DFT results

Crystal; Functional; Result; observed
B33 PdZr; BEEF-vdW; "lattice constant a 3.270 Å; length of lattice vector b 10.483 Å; unit-cell edge length c 4.517 Å"; -
paratellurite (O2Te); rev-vdW-DF2; "lattice constant a 4.849 Å; unit-cell edge length c 7.534 Å"; a = 4.811, c = 7.613 Å (powder X-ray diffraction)